{"compound": "KRuO4", "space_group": "I41/a", "method": "HSE06", "computed band gap [eV]": 1.6}
{"compound": "lead zirconium titanium oxide (Pb3Zr2TiO12)", "space_group": "P2/c", "method": "r2SCAN+rVV10", "computed band gap [eV]": 1.1}
{"compound": "Hf8Hg3B4Bi5", "space_group": "P-6m2", "method": "r2SCAN+rVV10", "computed band gap [eV]": 0.0}
{"compound": "Cs2TlBiO3", "space_group": "P213", "method": "HSE06", "computed band gap [eV]": 2.7}
{"compound": "α-LiGaO2", "method": "HSE06", "computed band gap [eV]": 6.0, "measured": "LiGaO2 (Pna21): band gap 5.6 eV (powder, optical band gap)"}
{"compound": "TlSiAsO6", "space_group": "P312", "method": "HSE06", "computed band gap [eV]": 3.0}
{"compound": "Zr3MoSi4O16", "space_group": "Pmm2", "method": "HSE06", "computed band gap [eV]": 2.8}
{"compound": "TiAs2O5", "space_group": "P21", "method": "HSE06", "computed band gap [eV]": 4.7}
{"compound": "lithium barium antimonide (LiBaSb)", "space_group": "P63/mmc", "method": "DD-r2SCANH with spin-orbit coupling", "computed band gap [eV]": 1.4}
{"compound": "HfB4O8", "space_group": "Pnma", "method": "HSE06", "computed band gap [eV]": 5.8}
{"compound": "SrLaTaO4F2", "space_group": "P-1", "method": "r²SCAN", "computed band gap [eV]": 4.8}
{"compound": "CuGe2As3", "space_group": "Cc", "method": "r²SCAN", "computed band gap [eV]": 0.0}
{"compound": "kyawthuite (BiSbO4)", "space_group": "C2/c", "method": "DD-RSH-CAM with spin-orbit coupling", "computed band gap [eV]": 4.9}
{"compound": "ErMoO4Cl", "space_group": "C2/m", "method": "HSE06", "remark": "4f levels left out", "computed band gap [eV]": 3.7}
{"compound": "Na7Be8MnSiO4(AsO4)7", "space_group": "C2", "method": "HSE06", "computed band gap [eV]": 5.2}
{"compound": "HgAl2O4", "space_group": "Fd-3m", "method": "DD-r2SCANH with spin-orbit coupling", "computed band gap [eV]": 3.9}
{"compound": "ThSi2N2", "space_group": "P-3m1", "method": "HSE06", "computed band gap [eV]": 0.2}
{"compound": "mercury tin arsenide (HgSnAs2)", "space_group": "P-4m2", "method": "HSE06", "computed band gap [eV]": 0.0}
{"compound": "NaSr4B3N6", "space_group": "Im-3m", "method": "HSE06", "computed band gap [eV]": 3.1}
{"compound": "tantalum nitride (TaN)", "space_group": "P63/mmc", "method": "PBEsol", "computed band gap [eV]": 0.0, "measured": "TaN (ε, hexagonal, P-62m): band gap 0 eV (a metal, no gap)"}
{"compound": "Ca2ScSbN4", "space_group": "P2/c", "method": "HSE06", "computed band gap [eV]": 2.7}
{"compound": "NaAgGeF6", "space_group": "Pnn2", "method": "HSE06", "computed band gap [eV]": 5.0}
{"compound": "rubidium sodium dysprosium oxide (RbNaDy2O4)", "space_group": "R-3m", "method": "HSE06", "remark": "4f levels left out", "computed band gap [eV]": 5.4}
{"compound": "yttrium chromium oxide (Y2CrO6)", "space_group": "P21/m", "method": "r²SCAN", "computed band gap [eV]": 2.1}
{"compound": "Zn3O2F2", "space_group": "F-43m", "method": "HSE06", "computed band gap [eV]": 2.4}
{"compound": "LiLu2CuSe4", "space_group": "R3m", "method": "HSE06", "computed band gap [eV]": 2.0}
{"compound": "CaAl2ThO6", "space_group": "Pmn21", "method": "HSE06", "computed band gap [eV]": 6.9}
{"compound": "potassium barium bismuth iodide (KBa2BiI2)", "space_group": "P-3m1", "method": "HSE06", "computed band gap [eV]": 1.7}
{"compound": "BaCu2TiS4", "space_group": "P3121", "method": "HSE06", "computed band gap [eV]": 2.3}
{"compound": "calcium lanthanum magnesium carbide (Ca2La2MgC9)", "space_group": "Pn-3m", "method": "r²SCAN", "computed band gap [eV]": 1.1}
{"compound": "Ge5V6O25", "space_group": "R-3", "method": "HSE06", "computed band gap [eV]": 4.0}
{"compound": "Cs7CaTe5F23", "space_group": "P-1", "method": "HSE06", "computed band gap [eV]": 2.5}